DFT results

trigonal GeSi4C (P3m1, trigonal); LAK; formation energy: 0.39 eV per atom
tetragonal GeTiO3 (P4mm, tetragonal); GGA-PBEsol; volume: 12.3 Å³ per atom
monoclinic Pb2Sn4S3Se3 (Pm, monoclinic), -0.5% uniaxial strain along [001]; DFT-LDA; energy relative to the unstrained cell: 0.079 meV/atom; uniaxial stress, positive in tension: -0.269 GPa
trigonal Ga3AlP3Sb (P3m1, trigonal), -1.5% biaxial strain in the (10-10) plane; GFN1-xTB (tight binding); volume: 22.9 Å³ per atom
wurtzite ZnSe (P63mc), +1% biaxial strain in the (0001) plane; HSE06@PBE; calculated band gap: 2.40 eV; vs experiment: unstrained ZnSe (wurtzite, P63mc): band gap 2.8 eV (300 K, direct)
monoclinic Ge2CO6 (C2, monoclinic); PBE+rVV10L; hole mass (harmonic mean over directions): 3.711 m_e
rhombohedral Sr2NCl (R-3m, rhombohedral), +2% biaxial strain in the (0001) plane; CHGNet 0.3.0+D3(BJ) (machine-learned potential); lowest optical phonon at the zone centre (negative if imaginary): 78.43 cm⁻¹
tetragonal Ni2PtCuAl2 (P-4m2, tetragonal), at 20 GPa; GGA-PBEsol; volume: 13.4 Å³ per atom
monoclinic Cr2VTe4 (C2/m, monoclinic); MACE-MPA-0 (machine-learned potential); volume: 24.3 Å³ per atom
Pb11Bi (Pmm2), +1.6% uniaxial strain along [001]; GGA-PBEsol (remark: doubtful: the k-mesh, or the interpolation on it, may be too coarse); energy relative to the unstrained cell: 1.400 meV/atom; uniaxial stress, positive in tension: 0.926 GPa
tetragonal TaNb2Ru3 (P4/mmm, tetragonal), -1.2% biaxial strain in the (100) plane; PW91; calculated band gap: 0.00 eV
Ga4Te3Se (P-3m1), P-3m1 order with 17% unlike pairs; PBE+D3(BJ); volume: 28.6 Å³ per atom
double perovskite Cs2NaInCl6; HSE; calculated band gap: 4.65 eV; vs experiment: optical gap 4.9 eV (powder, UV-vis absorption)
orthorhombic In2GaP3 (Imm2, orthorhombic); r²SCAN (remark: without LO-TO splitting); highest zone-center phonon: 366 cm⁻¹
Hf3Ge3N8 (R3); SevenNet-0 (machine-learned potential); bulk modulus: 157 GPa
Cs4SnO4 (P-1), on the lattice of Rb4SnO4; GGA-PBE; mean distance to the nearest neighbour: 2.371 Å; mean distance from the Cs site to its first shell of neighbours: 2.991 Å
monoclinic Fe3CoNi2 (C2/m, monoclinic); GGA-PBE; volume: 11.3 Å³ per atom
monoclinic HfZrTi2Si8 (Cm, monoclinic), +2.4% biaxial strain in the (001) plane, other dimensions held; GGA-PBE; density of states within about 0.4 eV of the Fermi level: 0.311 states/eV per atom; mean in-plane stress, positive in tension: 7.630 GPa
monoclinic WGeSi2O8 (C2/m, monoclinic); mBJ; calculated smallest direct gap: 0.561 eV
HfS2, sheet; GGA-PBE; mean distance to the nearest neighbour: 2.558 Å; height between the outermost atoms: 2.896 Å; lattice constant a: 3.652 Å; mean distance from the S site to its 3 nearest neighbours: 2.558 Å
trigonal GeSi2 (P-3m1, trigonal), +2.4% uniaxial strain along [1-100], other dimensions held; GW (G0W0@PBE); calculated smallest direct gap: 1.458 eV
trigonal Mg7Mn5O12 (P3m1, trigonal); r²SCAN; largest spin moment on one atom: 4.510 μB
orthorhombic TiHf2Si6 (C222, orthorhombic); r²SCAN (remark: doubtful: it includes the strain energy of another functional's geometry); formation energy: -0.45 eV per atom
C5Si7 (P3m1), at 1.5 GPa; r2SCAN+D3(BJ); density of states within about 0.4 eV of the Fermi level: 0.162 states/eV per atom